Formula & Symmetry & System & experiment & Method & Remark & Result \\
\hline
orthorhombic ZnHgSSe & No. 25 & +3% equibiaxial strain in (001), other strain components zero & - & GGA-PBEsol & - & calculated energy gap 0.0 eV \\
monoclinic HfTi₃O₈ & No. 6 & - & - & LAK & doubtful: it includes the strain energy of another functional's geometry & ΔE_f -3.4 eV atom⁻¹ \\
ZrV2W3 & Cmmm & - & - & GGA-PBEsol & - & mean atomic volume 16 Å³/atom \\
tetragonal In₂PAs & No. 115 & +0.5% (001) biaxial strain & - & GFN1-xTB (tight binding) & - & energy difference ΔE with respect to the unstrained lattice 0.248 meV atom⁻¹; ⟨σ_∥⟩ (tension positive) 0.287 GPa \\
1T-PtSe₂ & No. 164 & -2% axial strain in the [1-100] direction & - & PBE+D3(BJ) & - & average Poisson strain 0.819 % \\
cubic La₃Mg & No. 221 & - & - & LDA & - & calculated energy gap 0.0 eV \\
trigonal SnSiC₂ & No. 156 & -0.75% (0001) biaxial strain & - & GGA-PBEsol & - & mean atomic volume 13 Å³/atom \\
cubic LaSnAlTiO₆ & No. 216 & -3.6% axial strain in the [001] direction & - & PET-OMAD-S (machine-learned potential) & - & mean atomic volume 11 Å³/atom \\
L11 CuNi & No. 166 & - & - & GGA-PBEsol & - & Fermi velocity averaged over the Fermi surface 3.609 10⁵ m/s \\
cubic Ti₂B & No. 227 & - & - & LDA & - & mean atomic volume 14 Å³/atom \\
Ga2AlAs2Sb & Imm2 & - & - & PET-MAD-S 1.6 (machine-learned potential) & - & bulk modulus B 60 GPa \\
NaLaZr2O6 & Imm2 & - & - & GGA-PBEsol & - & mean atomic volume 13 Å³/atom \\
HfWS5 & I4mm & - & - & AM05 & - & mean atomic volume 34 Å³/atom \\
VPt2S3Se3 & P3m1 & on the lattice of SnPt2S3Se3 & - & LDA & - & density of states N(E) averaged over approximately E_F ± 0.2 eV 0.354 states/eV per atom; near-E_F spin polarization 75.84 %; largest local magnetic moment (spin contribution) 1.492 μB \\
rhombohedral NaNbWO₆ & No. 146 & - & - & GGA-PBE & - & mean atomic volume 13 Å³/atom \\
rhombohedral In₄PAsSb₂ & No. 160 & +2% (0001) biaxial strain & - & SevenNet-0 (machine-learned potential) & - & mean atomic volume 33 Å³/atom \\
MnTe & P63/mmc & at 6 GPa & MnTe (P63/mmc) at ambient pressure: a = 4.148, c = 6.712 Å (300 K, XRD); MnTe (α, NiAs type, P63/mmc) at ambient pressure: density 6.14 g/cm³ (from older lattice constants, X-ray lattice constants) & GGA-PBEsol & - & lattice parameter along the a axis 3.801 angstrom; unit-cell parameter c 5.946 angstrom; mass density 8.149 g/cm^3; average nearest-neighbor distance 2.651 angstrom; shortest Mn–neighbor distance in the first coordination shell 2.651 angstrom; first-shell Mn bond distance (max.) 2.973 angstrom \\
Ho2Zr7Co2Ge4 & P4/mbm & - & - & GGA-PBE & - & ΔE_f -0.6 eV atom⁻¹ \\
InAlSb2 & P3m1 & - & - & GGA-PBEsol & - & calculated energy gap 0.3 eV \\
SiSn & F-43m & +1% uniaxial strain along [111] & - & revPBE & - & mean atomic volume 29 Å³/atom \\
orthorhombic NaGeNO & No. 29 & strained +3% in shear between [001] and [010] & - & PET-MAD-S 1.6 (machine-learned potential) & - & energy difference ΔE with respect to the unstrained lattice 1.575 meV atom⁻¹; shearing stress (τ) 1.305 GPa \\
trigonal Si₂CGe & No. 156 & - & - & LDA & - & mean atomic volume 15 Å³/atom \\
NaTlZn2H6 & P4/mmm & at 5 GPa & - & GGA-PBEsol & - & density of states N(E) averaged over approximately E_F ± 0.2 eV 0.085 states/eV per atom \\
Li8SrMgB4O12 & P2/m & - & - & MACE-MPA-0 (machine-learned potential) & - & bulk modulus B 76 GPa \\